First-principles data

Compound, Space group, System, experiment, Theory, Remark, Volume per atom [Å³ per atom]
GST, Cm, -, -, PET-OMAD-S (machine-learned potential), -, 29.8
Al6Sb5Bi, P-4m2, -, -, r²SCAN, -, 29.9
Ge3Sn3N8, R-3m, -, -, GGA-PBEsol, -, 11.6
barium iron tantalate, P4/mmm, -, -, GGA-PBEsol, not the ground state, 13.1
GeSi3O8, C2/m, -, -, rigid-ion Morse (force field), -, 8.6
TaNbP2, P1, -, -, PET-MAD-S 1.6+D3(BJ) (machine-learned potential), -, 15.6
HfMo2N3, P-3m1, -, -, r²SCAN, -, 10.6
low cristobalite (silica), -, -, "volume = 14.27 Å³/atom (296 K, diffraction)", GGA-PBEsol, -, 14.7
CdMg3SSe3, R3m, -, -, PET-OMAD-S (machine-learned potential), -, 25.7
In3GaP4, Cm, +1% biaxial strain in the (100) plane, -, GGA-PBE, -, 25.4
δ-tungsten mononitride, -, +2% (0001) biaxial strain, unstrained WN (P-6m2): volume = 10.23 Å³/atom (diffraction), CHGNet 0.3.0 (machine-learned potential), -, 10.5
Fe2BiAsO6, R3, +2% (0001) biaxial strain, -, PET-OMat-S (machine-learned potential), -, 14.0
SnSi5Ge6, C2, +3% axial strain in the [010] direction, -, GGA-PBE, -, 23.6
tin dioxide, P-3m1, -, SnO2 (P42/mnm): volume = 11.91 Å³/atom (diffraction), PBE+D3(BJ), -, 13.7
ZnV2Se4, Fd-3m, -, -, MACE-MPA-0 (machine-learned potential), -, 21.5
CdZn4O5, R3m, -, -, GGA-PBEsol, -, 12.6
CoCu3, R-3m, -, -, AM05, -, 11.1
BiSbS3, C2, -, -, PET-MAD-S 1.6 (machine-learned potential), doubtful: it relaxed to a cell whose proportions differ from the given one's by over 8%, 28.4
K2OsCl5Br, I4mm, -, -, SevenNet-l3i5 (machine-learned potential), -, 28.7
ScGaO3, R-3, -, -, r²SCAN, -, 10.6
rutile VO2, P42/mnm, -1% uniaxial strain along [001], unstrained VO2 (P42/mnm): volume = 9.77 Å³/atom (diffraction), PET-OMat-S (machine-learned potential), doubtful: it relaxed to a cell whose proportions differ from the given one's by over 8%, 10.3
SnSi9, I-4, -, -, PET-OMat-S (machine-learned potential), -, 21.6
GaInPSb, R3m, -, -, revPBE+D3, -, 27.5
TiMoS2Se2, P3m1, +1.5% axial strain in the [11-20] direction, -, GFN1-xTB (tight binding), doubtful: it relaxed to a cell whose proportions differ from the given one's by over 8%, 18.8
tantalum phosphide, I4_1md, -, -, GGA-PBEsol, -, 15.5
NaLaZr2O6, Imm2, -1% axial strain in the [010] direction, -, GGA-PBEsol, -, 13.3
HgZnSe2, P3m1, -, -, MACE-MPA-0+D3(BJ) (machine-learned potential), -, 26.0
Cu2SSe, P3m1, -0.5% axial strain in the [11-20] direction, -, rev-vdW-DF2, -, 18.4
zinc telluride, -, -1.5% axial strain in the [110] direction, unstrained ZnTe (F-43m): volume = 28.08 Å³/atom (diffraction), GGA-PBE, -, 29.3
GaAl3O6, R-3, R-3 order with 50% unlike pairs, -, MACE-MPA-0 (machine-learned potential), -, 9.0
Ti9Nb, P-6m2, at 20 GPa, -, GGA-PBEsol, -, 14.7
HfTiWC, P-6m2, -, -, PW91, -, 15.3